First-principles data

| Compound | Space group | Case | Theory | Remark | Result | measured |
|---|---|---|---|---|---|---|
| Er2CdS4 | Fd-3m | on the r2SCAN structure | PBE0 | 4f levels left out | theoretical lowest direct bandgap 2.78 eV | band gap = 1.8 eV (spinel) |
| bismuthinite (bismuth sulfide) | Pnma | - | vdW-DF-cx, Reuss's bound, as under hydrostatic pressure | - | incompressibility 40 GPa | bulk modulus = 36.6 GPa (pressure-volume equation of state) |
| mullite-type Mn2BiO5 | - | - | r2SCAN+rVV10 | - | formation energy -1.94 eV/atom | - |
| cubic europium titanate | - | - | HSE06 | - | formation energy -3.25 eV/atom | - |
| GaBr3 | P21/c | - | RPBE | it relaxed far from the starting structure | formation energy -0.89 eV/atom | GaBr3 (phase not stated): formation enthalpy = -92.4 kcal/mol (298 K) |
| ErPt2 | Fd-3m | - | revPBE+D3 | - | length of lattice vector a 7.546 angstrom | a = 7.575 Å (diffraction) |
| Zn2P2S6 | C2/m | - | r2SCAN+rVV10 | - | average volume per atom 19.8 Å³/atom | - |
| cubic thallium iodide | - | - | vdW-DF2 | - | length of lattice vector a 4.411 angstrom | a = 4.2 Å (CsCl type, 298 K) |
| yuanjiangite (SnAu) | - | - | vdW-DF2 | - | formation energy -0.16 eV/atom | formation enthalpy = -30.5 kJ/mol, or -0.158 eV/atom (hexagonal, 298 K) |
| wolframite-type manganese molybdate | - | - | GGA-PBE | - | electronic part of the relative permittivity (εel) 12.7 | - |
| SmScO3 (samarium scandate) | Pnma | - | revPBE | - | electronic part of the relative permittivity (εel) 4.80 | - |
| LaB6 (lanthanum hexaboride) | Pm-3m | - | AM05 | - | length of lattice vector a 4.128 angstrom | a = 4.156 Å (cubic hexaboride) |
| perovskite potassium magnesium fluoride | Pm-3m | - | RPBE | of the electrons alone, at long wavelengths | index of refraction (n) 1.42; birefringence δ 0.000 | refractive index = 1.404 (at 632.8 nm) |
| scheelite-type SrMoO4 | I41/a | - | revPBE | the highest polar mode's | zone-centre transverse optical phonon frequency 778 cm⁻¹ | - |
| Tl2SnS3 | C2/m | - | RPBE | - | formation energy -0.41 eV/atom | - |
| 1T-VSe2 | P-3m1 | - | GGA-PBEsol | - | length of lattice vector a 3.277 angstrom; c-axis length 6.176 angstrom | a = 3.355, c = 6.108 Å (1T trigonal, powder x-ray diffraction) |
| Nb4AlC3 | P63/mmc | - | revTPSS | - | shear modulus of a randomly oriented polycrystal 155 GPa; isotropic Young's modulus 378 GPa; effective isotropic Poisson ratio 0.222; elastic modulus C11 441 GPa; elastic modulus C12 129 GPa; elastic modulus C13 137 GPa | shear modulus = 127 GPa, Young's modulus = 306 GPa (413 MAX phase), Poisson's ratio = 0.2 (413 MAX phase) |
| Mg2EuSb2 | P-3m1 | - | r²SCAN | - | theoretical lowest direct bandgap 0.30 eV | - |
| C15 GdFe2 | Fd-3m | - | PBE0 | - | μ_spin(Gd) 7.79 Bohr magnetons; μ_spin(Fe) 2.99 Bohr magnetons | - |
| Cr5TlSe8 | C2/m | at the r2SCAN geometry | CAM-B3LYP | - | theoretical energy band gap 3.31 eV | - |
| YTe3 (yttrium tritelluride) | Cmcm | - | HSEsol | - | formation energy -1.09 eV/atom | - |
| Na2Ga2GeS6 | Fdd2 | - | optB88-vdW | - | formation energy -0.88 eV/atom | - |
| In2Ag2GeSe6 | Cc | - | vdW-DF-cx | - | theoretical energy band gap 0.31 eV | optical gap = 1.55 eV (single crystal, 300 K) |
| α-Cd3P2 | P42/nmc | on the r2SCAN structure | G0W0 from r2SCAN | - | theoretical energy band gap 0.44 eV | band gap = 0.55 eV (tetragonal) |
| TaTl3S4 | I-43m | - | rev-vdW-DF2 | - | formation energy -0.71 eV/atom | - |
| rock-salt europium monoxide | - | - | r2SCAN+D3 | - | longitudinal velocity of sound 4.75 km s⁻¹; transverse speed of sound 2.77 km s⁻¹; Debye temperature θD 362 K | Debye temperature = 350 K |
| fluorite uranium dioxide | - | - | r2SCAN0 | - | length of lattice vector a 5.460 angstrom | a = 5.469 Å (fluorite type) |
| alpha-alumina | R-3c | - | revPBE+D3 | - | formation energy -2.98 eV/atom | formation enthalpy = -1669.8 kJ/mol, or -3.4613 eV/atom (α, 298 K) |
| Heusler AlTiCo2 | Fm-3m | - | optB88-vdW | - | μ_spin(Co) 0.60 Bohr magnetons | ordered moment = 0.35 μB (for Co) |
| CaC2-type LuC2 | I4/mmm | - | RPBE | - | formation energy -0.12 eV/atom | formation enthalpy = -117 kJ/mol (298 K) |
| perovskite YTiO3 | Pnma | - | SCAN | - | total magnetic moment per atom 0.20 Bohr magnetons per atom | saturation moment per atom = 0.166 μB (single crystal) |
| GaYBa2Te5 | Cmc21 | - | HSEsol | - | average volume per atom 34.5 Å³/atom | volume = 34.73 Å³/atom (153 K, diffraction) |